We ran DFT (PBEsol) on CaZn3SSe3 [P3m1] and found that its ε_∞ (isotropic average) is 6.279 and its zero-frequency electronic refractive index (directional average) is 2.506.
When Sc2GaAlN4 [I-4] (biaxially strained by +2.4% in the (001) plane, cell otherwise fixed) is calculated with r2SCAN meta-GGA, the avg. NN distance r_NN is 1.996 Å, the shortest Ga nearest-neighbour distance is 2.012 Å and the longest Ga bond length in the first coordination shell is 2.012 Å.
When Al5N2As3 [I-4m2] (using the Ga5N2As3 cell parameters) is calculated with r2SCAN meta-GGA (remark: without LO-TO splitting), the highest Γ-point phonon frequency is 544 cm-1.
When CdPb3S3Se [R3m] is calculated with optB86b-vdW, the cell volume per atom is 25.3 A^3/atom.
When Ga3Al2BAs6 [P3m1] is calculated with HSE06 hybrid DFT, the formation enthalpy is -0.34 eV atom⁻¹.
When hcp cadmium [P6_3/mmc] (uniaxially strained by -1.5% along [11-20]) is calculated with DFT-LDA, the cell volume per atom is 19.9 A^3/atom. Measurements on unstrained Cd (P63/mmc) find a volume of 21.59 Å³/atom (diffraction).
When PtNiAl2 [Fm-3m] is calculated with DFT-LDA, the formation enthalpy is -0.85 eV atom⁻¹.
When BaPdTe [P-6m2] is calculated with PET-MAD-S 1.6 (machine-learned potential), the C44 is 23.65 GPa, the Poisson's ratio from the Hill-averaged bulk and shear moduli is 0.299, the polycrystalline P-wave velocity is 3.676 km s⁻¹, the shear sound speed (polycrystalline) is 1.968 km s⁻¹ and the Debye temperature from elastic constants is 211.7 K.
We ran vdW-DF3-opt1 on Au3SF2 [Immm] (uniaxially strained by +0.8% along [100]) and found that its electronic density of states near the Fermi level (within about 0.2 eV) is 0.248 states/eV per atom, its E_strain is 0.185 meV/atom and its tension-positive uniaxial stress is 0.515 GPa.
When chalcopyrite silver indium selenide [I-42d] (biaxially strained by +1.5% in the (110) plane) is calculated with r²SCANh, the theoretical band gap is 0.98 eV. As measured, unstrained AgInSe2 (chalcopyrite, I-42d) has a band gap of 1.25 eV.
When CsCl-type IrGa [Pm-3m] is calculated with HLE17, the theoretical band gap is 0.00 eV.
When GeSi2 [I4_1/amd] (biaxially strained by +0.8% in the (001) plane) is calculated with HSE06 hybrid DFT, the theoretical direct band gap is 0.943 eV.